- ErMn2Si2 (space group I4/mmm): MVS density of electronic states g(E) within roughly 0.2 eV on either side of the Fermi level 1.395 states/eV per atom, spin polarisation in the vicinity of the Fermi level -53.09 %, maximum local spin moment 3.323 Bohr magnetons; vs experiment: ordered moment = 8.9 μB (for Er)
- Ti4IrZn3 (space group P4/mmm): HSE06 hybrid DFT mean atomic volume 15.1 Å^3/atom
- BaSrAuGa (space group R3m): PET-MAD-S 1.6 (machine-learned potential) compression modulus 14 GPa
- reidite-type hafnium orthosilicate: HSEsol+SOC calculated bandgap 6.62 eV; vs experiment: HfSiO4 (amorphous): band gap = 6.0 eV
- NbRuPtAl (space group I-4m2): DFT (PBEsol) single-crystal elastic constant C13 187.9 GPa, single-crystal elastic constant C33 356.4 GPa, single-crystal elastic constant C44 66.20 GPa, polycrystalline Poisson's ratio ν (Hill average) 0.367
- SrPt4In (space group F-43m): r2SCAN meta-GGA mean atomic volume 18.9 Å^3/atom
- magnesium metastannate (MgSnO3) (space group R3c): r2SCAN meta-GGA formation energy per atom -2.36 eV atom⁻¹
- TiCu2Al (space group Fm-3m), -1.6% biaxial strain in the (001) plane: EAM (force field) mean atomic volume 14.7 Å^3/atom; vs experiment: unstrained TiCu2Al (Fm-3m): volume = 13.66 Å³/atom (diffraction)
- V2NbFe (space group Fm-3m): HISS mean atomic volume 13.1 Å^3/atom
- Cd2Sn2SSe3 (space group P3m1): r2SCAN meta-GGA calculated bandgap 0.75 eV
- Li2CdSnTe4 (space group I-42m): PET-OMat-S (machine-learned potential) formation energy per atom -0.58 eV atom⁻¹
- ordered RhSn1.5Ge0.5 (space group Fmm2), on the lattice of Rh2InSn3: DFT (PBEsol) density of electronic states g(E) within roughly 0.2 eV on either side of the Fermi level 0.416 states/eV per atom
- ScZrP2 (space group C2/m): MACE-MPA-0 (machine-learned potential) highest Γ-point phonon frequency of the simulation cell 346.6 cm-1
- ScAu4 (space group I4/m), +1.6% uniaxial strain along [110]: PET-OMat-S (machine-learned potential) (remark: without LO-TO splitting) highest phonon wavenumber at q = 0 (without LO–TO splitting) 208 cm-1
- Hg2SeTe (space group I-42d): r2SCAN meta-GGA formation energy per atom -0.22 eV atom⁻¹
- MnAg8 (space group I4/mmm): DFT-LDA (remark: not the ground state) density of electronic states g(E) within roughly 0.2 eV on either side of the Fermi level 0.398 states/eV per atom, spin polarisation in the vicinity of the Fermi level -32.17 %, maximum local spin moment 4.191 Bohr magnetons
- Ca4Co2NiPtN4 (space group Fmmm): DFT (PBEsol) formation energy per atom -0.72 eV atom⁻¹
- SrMgCu2As2 (space group P-3m1): r2SCAN meta-GGA mean atomic volume 19.1 Å^3/atom
- Hg2SiS4 (space group I-42m): SevenNet-0+D3(BJ) (machine-learned potential) GH 11.57 GPa, polycrystalline Young's modulus (Hill) 30.87 GPa, single-crystal elastic constant C11 36.10 GPa, single-crystal elastic constant C12 22.00 GPa, single-crystal elastic constant C13 31.84 GPa, single-crystal elastic constant C33 55.39 GPa
- Ta2V2W3 (space group R-3m): DFT-LDA density of electronic states g(E) within roughly 0.2 eV on either side of the Fermi level 0.999 states/eV per atom
- Ag2InBS4 (space group I-4), +1% biaxial strain in the (001) plane: DFT (PBEsol) calculated bandgap 0.97 eV
- TiPt2Cu (space group I4/mmm): vdW-DF3-opt2 calculated bandgap 0.00 eV
- Y2GaSb4 (space group P-4m2): r2SCAN meta-GGA density 6.382 g cm⁻³, mean NN distance 2.949 angstrom, unit cell dimension a 4.281 angstrom, c-axis lattice parameter 10.43 angstrom, mean bond length between the Ga site and its 4 nearest neighbours 2.732 angstrom
- HgTl2PbCl4 (space group C2/m), -3% biaxial strain in the (100) plane: r2SCAN meta-GGA unit cell dimension a 14.18 angstrom, lattice parameter b 4.240 angstrom, c-axis lattice parameter 8.734 angstrom, density 6.471 g cm⁻³, mean NN distance 3.008 angstrom, min. Cl–1NN distance 2.872 angstrom
- AgAuCu2Sn8 (space group I4/mmm): DFT (PBEsol) density of electronic states g(E) within roughly 0.4 eV on either side of the Fermi level 0.443 states/eV per atom
- zirconium germanate (ZrGeO4) (space group I-4m2): HSE06 hybrid DFT calculated bandgap 4.76 eV
- LuScTi4Co6 (space group I4/mmm), at 5 GPa: rVV10 density of electronic states g(E) within roughly 0.4 eV on either side of the Fermi level 0.877 states/eV per atom, spin polarisation in the vicinity of the Fermi level 13.83 %, maximum local spin moment 0.802 Bohr magnetons
- SrGeSSe (space group P4/mmm): PET-OMat-S (machine-learned potential) GH 28.32 GPa, polycrystalline Young's modulus (Hill) 71.64 GPa, single-crystal elastic constant C11 82.70 GPa, single-crystal elastic constant C12 40.61 GPa, single-crystal elastic constant C13 20.86 GPa, single-crystal elastic constant C33 129.2 GPa
- Fr2Ga2P2O (space group C2/m): DFT (PBEsol) formation energy per atom -0.81 eV atom⁻¹
- Mg3AuCu2 (space group P-3m1): DFT (PBEsol) (remark: without LO-TO splitting) highest phonon wavenumber at q = 0 (without LO–TO splitting) 280 cm-1
- Ti2NbAu (space group Fm-3m): OFR2 formation energy per atom -0.24 eV atom⁻¹
- NbAuPd (space group Cmme): DFT-LDA calculated bandgap 0.00 eV